DFT results

Rh9VTi2 in P-3m1 was studied in r²SCAN, where its average DOS within approximately ±0.4 eV of the Fermi level equals 0.751 states/eV per atom, its highest phonon frequency at q = 0 for the cell used in the calculation equals 267.9 cm⁻¹ and its alloy formation enthalpy from the Pm-3m parent compounds TiRh3 and VRh3 equals -6.723 meV atom⁻¹. Mg2SiO4 in P-3m1 was studied in r²SCAN (remark: without LO-TO splitting), where its highest phonon wavenumber at q = 0 (without LO–TO splitting) equals 983 cm⁻¹. Measurements on Mg2SiO4 (spinel, Fd-3m) find a highest zone-centre phonon of 837 cm⁻¹ (powder, micro-Raman). CdRb2F2I2 in I4/mmm ((001) in-plane biaxial strain of -0.5%) was studied in PBEsol+D3(BJ), where its atomic volume equals 25.9 A^3/atom. Within GGA-PBEsol, ordered Mg0.5Zn1.5GeO4 in R-3m is found to have a speed of sound (longitudinal, polycrystalline) of 7.044 km/s, a polycrystalline shear wave velocity of 3.642 km/s and a Debye temperature from elastic constants of 558.3 K. Al3Ru2 in I4/mmm ((110) in-plane biaxial strain of -4.5%) was studied in AM05, where its average DOS within approximately ±0.2 eV of the Fermi level equals 0.252 states/eV per atom, its strain energy Es equals 80.48 meV atom⁻¹ and its mean in-plane stress σ∥ (positive = tensile) equals -23.61 GPa. Al3Co2Mg in P4/mmm (using the MgRu2Al3 cell parameters) was studied in PBEsol+DMFT, where its maximum long-time d-shell magnetic moment in the paramagnetic phase equals 0.365 Bohr magnetons, its instantaneous d-shell moment (maximum over sites) equals 1.374 Bohr magnetons and its quasiparticle mass enhancement equals 1.703. Ni2SrSb2 in P-3m1 was studied in DFT-LDA, where its E_form equals -0.42 eV per atom. Within AM05, Al2ZnAgSr in Imm2 is found to have an average DOS within approximately ±0.2 eV of the Fermi level of 0.492 states/eV per atom. Mg2LaTaO6 in P21/c was studied in r2SCAN+D3(BJ)-ATM (remark: doubtful: it includes the strain energy of another functional's geometry), where its E_form equals -3.17 eV per atom. Within PET-MAD-S 1.6 (machine-learned potential), Sc3Y2GaN6 in P3m1 is found to have a bulk modulus K of 140 GPa. PbLi2GeS3Se in Cm was studied in r²SCAN, where its average electron effective mass equals 0.40 m_0. Within GGA-PBEsol, Ti2ZrPb3O9 in P4mm (remark: doubtful: it relaxed to a cell whose proportions differ from the given one's by over 8%; without LO-TO splitting) is found to have a highest phonon wavenumber at q = 0 (without LO–TO splitting) of 818 cm⁻¹.